First-principles data

| Crystal | Space group | System | measured | Method | Remark | Result |
|---|---|---|---|---|---|---|
| Pt2Al3 | P-3m1 | Ge substituting for Al (11-fold site), 1 in 18 | - | DFT-r2SCAN | - | unit-cell edge length a 4.211 Å; lattice constant c 5.191 Å; average distance from the dopant site to its 11 nearest neighbors 2.820 Å; atomic volume change ΔΩ/Ω0 0.203 % |
| ordered FeS₀.₅Se₀.₅ | No. 99 | nanosheet, 2 layers | - | DFT-PBE | doubtful | density of states within about 0.2 eV of the Fermi energy 0.629 states/eV per atom |
| ordered Bi₂S₁.₅Te₁.₅ | No. 12 | nanosheet, 1 layer | bulk Bi2S1.5Te1.5 (alloy, R-3m): band gap = 0.2 eV (ARPES at 10-80 K) | DFT-HSE06 | - | calculated Eg 0.96 eV |
| YRu₂Si₂(100) | No. 139 | 4.1 Å film | - | WC | doubtful: it includes the strain energy of another functional's geometry | surface formation energy 2.38 J m⁻² |
| YHo₃N₄ | No. 221 | - | - | PET-OMat-S (machine-learned potential) | - | B0 157 GPa |
| alpha-quartz silicon dioxide | No. 154 | - | - | MS2 | doubtful | hole effective mass (harmonic mean over directions) 3.297 m₀ |
| Sb₂SSeTe(010) | No. 11 | 8.1 Å film | - | DFT-PBEsol | - | surface formation energy 0.29 J m⁻² |
| B20 nickel monosilicide(001) | - | 8.9 Å film | NiSi (Pnma): work function = 4.82 eV | DFT-PBE | - | work function φ 4.72 eV |
| ordered FeZn₀.₅Hg₀.₅Sb₂ | No. 164 | neutral Zn antisite on the Sb site (Zn_Sb) (site 3 of 4), 48-atom cell | - | BLYP | - | density of states within about 0.4 eV of the Fermi energy 0.785 states/eV per atom; spin polarisation near the Fermi level -55.72 %; total spin magnetic moment of the cell 16.96 μ_B; maximum local spin moment 1.543 μ_B |
| Sc₂AlN₃ | No. 129 | Zn-for-Al substitution (Zn_Al), 1 in 8 | - | DFT-PBE | - | unit-cell edge length a 3.141 Å; lattice constant c 13.00 Å; average distance from the dopant site to its 6 nearest neighbors 2.249 Å; atomic volume change ΔΩ/Ω0 0.651 % |
| GeAsSe | Pnna | sheet, 1 layer | - | PBE+D3(BJ) | - | mean NN distance 2.409 Å; thickness d from the bottommost to the topmost atom 3.432 Å; unit-cell edge length a 5.040 Å; unit cell dimension b 10.25 Å |
| Fe2SeTe | P-6m2 | (11-20) surface, 6.0 Å film | - | DFT-PBE | - | work function φ 4.99 eV |
| ordered Zr₀.₄Ti₀.₆N(001) | No. 12 | 9.8 Å film | - | DFT-PBE | - | density of states within about 0.2 eV of the Fermi energy 0.421 states/eV per atom |
| ordered In₀.₅Ga₀.₂₅Al₀.₂₅P(11-20) | No. 156 | 6.1 Å film | bulk In0.5Ga0.25Al0.25P (alloy, F-43m): band gap = 2.25 eV (disordered alloy, at direct-indirect crossover composition) | DFT-PBEsol | - | calculated Eg 1.17 eV |
| zirconium silicon telluride (ZrSiTe) | No. 129 | (100) face, 7.4 Å film | - | rSCAN | - | work function φ 4.56 eV |
| HfMo2 | Fd-3m | Sc substituting for Hf, 25% Sc | - | DFT (LDA) | - | density of states within about 0.4 eV of the Fermi energy 0.658 states/eV per atom |
| calcium hydride (CaH₂) | No. 225 | (110) face, 5.7 Å film | - | DFT-HSE06 | - | electron affinity χ 1.23 eV |
| gold (Au) | - | (001) face, 6.2 Å film | Au (Fm-3m): mean surface energy = 1.41 J/m² (at melting point, in vacuum, zero creep) | DFT-r2SCAN | doubtful: it includes the strain energy of another functional's geometry | surface formation energy 1.08 J m⁻² |
| Li2ScBiS4 | C2/m | - | - | DFT-PBE | doubtful | electron effective mass 1.00 m₀ |
| Lu₄P₂S₃ | No. 187 | Ge-for-P substitution (Ge_P) (site 2 of 2), 1 in 6 | - | PET-OMat-S (machine-learned potential) | - | substitutional energy 1.13 eV |
| BiSbBr₆ | No. 5 | - | - | PBE0 | - | calculated Eg 3.64 eV |
| PdPt | - | thin (101)-oriented layer, about 11 Å thick ({111} on the underlying cubic axes) | - | DFT-PBE | - | unit-cell edge length a 2.793 Å; unit cell dimension b 4.833 Å; mean NN distance 2.767 Å; thickness d from the bottommost to the topmost atom 9.203 Å |
| molybdenum sulfide selenide (MoSeS) | No. 12 | Cl-for-S substitution (Cl_S) (site 2 of 2), 1 in 8 | - | PBE+D3(BJ) | - | substitutional energy 1.26 eV |
| ordered Si₀.₅Ge₀.₅(001) | No. 12 | 20.1 Å film, hydrogen-capped | - | HSE06@PBE | - | electron affinity χ 3.55 eV |
| TiMo2Si6 | C222 | (001) surface, 19.4 Å film | - | DFT-PBE | - | calculated Eg 0.00 eV |
| Ga5As4Sb | Cm | Zn substituting for Ga (site 5 of 5), 1 in 15 | - | DFT-PBEsol | - | unit cell dimension b 4.062 Å; lattice constant c 16.76 Å; average distance from the dopant site to its 4 nearest neighbors 2.441 Å; atomic volume change ΔΩ/Ω0 -0.911 % |
| lutetium nickel borocarbide (LuNi₂B₂C) | No. 139 | (100) face, 6.8 Å film | - | DFT (LDA) | - | density of states within about 0.2 eV of the Fermi energy 0.474 states/eV per atom |
| ordered ZrSeTe₀.₇₅S₀.₂₅ | - | nanosheet | - | DFT-r2SCAN | doubtful: it includes the strain energy of another functional's geometry | E_mix (reference: ZrSeTe and ZrSeS sheets of the same type) 3.998 meV atom⁻¹ |
| TiRuO₃ | No. 161 | - | - | rev-vdW-DF2+U | - | calculated Eg 0.73 eV |
| TiV₂C₃ | No. 71 | - | - | PET-MAD-S 1.6 (machine-learned potential) | - | vt (polycrystal) 5.482 km/s; Debye temperature (elastic) 857.6 K |
| Pb4Te2SSe | Pmmm | - | - | DFT-r2SCAN | doubtful | electron effective mass 0.17 m₀ |
| PdNiSi₂ | No. 26 | - | - | DFT-PBE | - | density of states within about 0.2 eV of the Fermi energy 0.247 states/eV per atom |